Calculations on Hf₃CS₃ [P2₁/m, no. 11] with r2SCAN+rVV10 yield a total magnetic moment per atom of 0.00 μ_B/atom.
With r2SCAN meta-GGA, we obtain for Ni₂Se [P4/nmm, no. 129] a total magnetic moment per atom of 0.00 μ_B/atom.
With r2SCAN+rVV10, we obtain for NiGeSb [P2₁/c, no. 14] a total magnetic moment per atom of 0.00 μ_B/atom.
Calculations on Ni₂Mn₃O₈ [R3̄m, no. 166] with r2SCAN+U yield a total magnetic moment per atom of 0.69 μ_B/atom.
With r2SCAN+rVV10, we obtain for Be₂PN₃ [Cmc2₁, no. 36] a total magnetic moment per atom of 0.00 μ_B/atom.
With r2SCAN meta-GGA, we obtain for K3Nb8O21 [P63/mcm] a total magnetic moment per atom of 0.00 μ_B/atom.
With r2SCAN meta-GGA, we obtain for Ba₃Ag₃Au₂ [P6̄2m, no. 189] a total magnetic moment per atom of 0.00 μ_B/atom.
Calculations on TlAgHgSe₃ [Cm, no. 8] with r2SCAN+rVV10 yield a total magnetic moment per atom of 0.00 μ_B/atom.
Calculations on Cu₃Cr₄Se₈ [Imm2, no. 44] with r2SCAN meta-GGA yield a total magnetic moment per atom of 0.74 μ_B/atom.
With r2SCAN+rVV10, we obtain for lithium vanadium pyrophosphate [P2₁, no. 4] a total magnetic moment per atom of 0.18 μ_B/atom.
Calculations on Pd₆Cd₂B [Fm3̄m, no. 225] with r2SCAN meta-GGA yield a total magnetic moment per atom of 0.00 μ_B/atom.
With r2SCAN meta-GGA, we obtain for CsCl-type FeCo a total magnetic moment per atom of 2.41 μ_B/atom. When it is measured, the saturation moment per atom is 2.42 μB (magnetization).
With HSE06 hybrid DFT, we obtain for LuYO2(O2) [P3m1] a total magnetic moment per atom of 0.00 μ_B/atom.
With HSE06 hybrid DFT, we obtain for monoclinic GaAlO3 [C2/m] a total magnetic moment per atom of 0.00 μ_B/atom.
With r2SCAN+rVV10, we obtain for YScSb [P4/nmm, no. 129] (remark: the magnetic order is undecided) a total magnetic moment per atom of 0.11 μ_B/atom.
Calculations on CsSmGeSe₄ [P2₁2₁2₁, no. 19] with r2SCAN+rVV10 (remark: 4f moments left out) yield a total magnetic moment per atom of 0.00 μ_B/atom.